| crystal | symmetry | system | observed | method | remark | result |
|---|---|---|---|---|---|---|
| Pd2Si | P31m | - | - | revTPSS | - | electronic DOS in a window of about ±0.4 eV centered on the Fermi energy 0.225 states/eV per atom |
| RhCoNiAl3 intermetallic | P4mm, No. 99 | - | - | PBEsol+DMFT | - | largest local d moment surviving at long times in the paramagnet 0.294 μB; largest instantaneous d-electron local moment 1.345 μB |
| ordered PbSn3Se2.5S1.5 | Cm, No. 8 | - | - | r²SCANh | doubtful: it includes the strain energy of another functional's geometry | mixing energy relative to PbSn3S4 and PbSn3Se4 in the Pm structure 5.312 meV atom⁻¹ |
| TaRh3 intermetallic | P63/mmc, No. 194 | (0001)-oriented surface, t_film = 8.8 Å | - | HISS | doubtful: it includes the strain energy of another functional's geometry | surface energy γ 2.7 J m-2 |
| Co3Cu intermetallic | P4/mmm, No. 123 | - | - | PBEsol | - | V/N 11 Å3/atom |
| L12 CrPt3 | Pm-3m | Cu substituting for Pt, 1 in 24 | - | r²SCAN | - | lattice parameter along the a axis 3.886 Å; average distance from the dopant site to its 12 nearest neighbors 2.715 Å; volumetric strain based on volume per atom -0.618 % |
| GdPd2In | Fm-3m | - | - | HSE06 | - | magnetic moment per atom 1.8 μB per atom |
| CsAlTe2 | C2/c | (100) surface, 11.1 Å film | - | HSE06 | - | theoretical band gap 2.5 eV |
| CdHgTe2 | I-42d | (110) surface, 13.8 Å film | - | BLYP | doubtful: it includes the strain energy of another functional's geometry | surface energy γ 0.1 J m-2 |
| NbCs2SBr5 | I4mm, No. 107 | neutral bromine-site vacancy (site 1 of 2), 36-atom simulation cell | - | LDA | doubtful: the moment doesn't fit the electron count, so bands are partly filled on this k-mesh | cell spin magnetic moment 0.778 μB; largest local magnetic moment (spin contribution) 0.421 μB |
| calcium cobalt arsenide (CaCo4As2) | P42/mnm, No. 136 | (100)-oriented surface, t_film = 14.4 Å | - | PBEsol | - | electronic DOS in a window of about ±0.2 eV centered on the Fermi energy 1.051 states/eV per atom; electron spin polarization in an energy window around EF -11.12 %; largest local magnetic moment (spin contribution) 1.358 μB |
| palladium indium antimonide (Pd2InSb) | P21/c, No. 14 | (001)-oriented surface, t_film = 15.4 Å | - | r²SCAN | - | work function Φ 4.4 eV |
| AgSn4 intermetallic | Ccce, No. 68 | - | - | SOGGA | doubtful: it relaxed to a cell whose proportions differ from the given one's by over 8% | formation enthalpy -0.1 eV/atom |
| CaPbMoO5 | Imm2 | - | - | r²SCAN+rVV10 | - | strong-absorption onset (α = 10 μm⁻¹) 2.980 eV; R(589 nm) 15.52 %; optical constant n at 589 nm 2.300; extinction coefficient at 589 nm 0.000; optical constant n at 193 nm 2.024; extinction coefficient at 193 nm 0.924 |
| Cs2HfCl4Br2 | C2/m | (001) surface, 12.2 Å film | - | r²SCAN | - | surface energy γ 0.1 J m-2 |
| Ir2O2F3 | C2/c, No. 15 | (110)-oriented surface, t_film = 8.7 Å | - | LDA | - | theoretical band gap 0.0 eV |
| La3Ag3In | P-1 | - | - | r²SCAN+SOC | - | electronic DOS in a window of about ±0.4 eV centered on the Fermi energy 0.992 states/eV per atom |
| Pd | R-3m, No. 166 | (0001)-oriented surface, t_film = 13.6 Å | bulk Pd (Fm-3m): band gap 0 eV (a metal, no gap) | MS1 | - | theoretical band gap 0.0 eV |
| ilmenite-type SnZnO3 | R-3, No. 148 | substitutional iron impurity at the tin site, 1/8 substitution | - | PBEsol+SOC | doubtful: the run may have ended in a false, metastable or unconverged electronic or spin state | cell spin magnetic moment 2.003 μB; largest local magnetic moment (spin contribution) 1.742 μB; highest atom-resolved orbital moment mL in absolute value 0.332 μB |
| niobium indium sulfide (NbInS2) | P-6m2, No. 187 | (11-20)-oriented surface, t_film = 6.6 Å | - | PBEsol+DMFT | - | largest local d moment surviving at long times in the paramagnet 0.079 μB; largest instantaneous d-electron local moment 1.676 μB; quasiparticle mass renormalisation 1.064 |
| InGa3P3Sb | P3m1 | (11-20) surface, 10.1 Å film | - | HISS+SOC | - | theoretical band gap 1.7 eV |
| indium yttrium aluminum nitride (InYAl2N4) | P3m1, No. 156 | with +3% equibiaxial strain parallel to (0001) in the ordered crystal's frame | - | GW (G0W0 from PBEsol) | - | theoretical largest gap near EF 2.090 eV; theoretical occupied-unoccupied gap 2.090 eV |
| ZnSrOTe | P21, No. 4 | - | - | B3LYP | - | theoretical largest gap near EF 3.123 eV; theoretical occupied-unoccupied gap 3.123 eV |
| ZrIrGa5 | P4/mmm | - | - | optB88-vdW | - | electronic DOS in a window of about ±0.4 eV centered on the Fermi energy 0.381 states/eV per atom |
| Al3TaLaSr3O12 | Amm2, No. 38 | substitutional gallium impurity at the aluminum site (site 2 of 2), 1/6 substitution | - | r²SCAN | - | substitution energy 3.2 eV |
| K3H2Cl | P-3m1, No. 164 | - | - | PBEsol | - | theoretical band gap 3.6 eV |
| strontium gold silicide (SrAu6Si) | R-3m, No. 166 | (11-20)-oriented surface, t_film = 10.1 Å | - | BEEF-vdW | - | electronic DOS in a window of about ±0.2 eV centered on the Fermi energy 0.302 states/eV per atom |
| L12 CuAu3 | - | substitutional beryllium impurity at the gold site, 1/24 substitution | - | r²SCAN-L | doubtful: it includes the strain energy of another functional's geometry | substitution energy 0.4 eV |
| SrZnSn2 | P21/m | - | - | r²SCAN | - | minimum interatomic distance 2.629 Å |
| cerium sulfide (CeS2) | Fm-3m, No. 225 | - | CeS2 (Pnma): volume 22.42 Å³/atom (diffraction) | PBEsol | - | V/N 23 Å3/atom |
| cubic perovskite BaMoO3 | Pm-3m | Hf substituting for Mo, 1 in 8 | - | PBEsol | doubtful | substitution energy -4.0 eV |
| alpha-V2Cu3O8 | - | substitutional bromine impurity at the oxygen site (site 2 of 4), 1/16 substitution | - | optPBE-vdW | doubtful: it includes the strain energy of another functional's geometry | substitution energy 1.4 eV |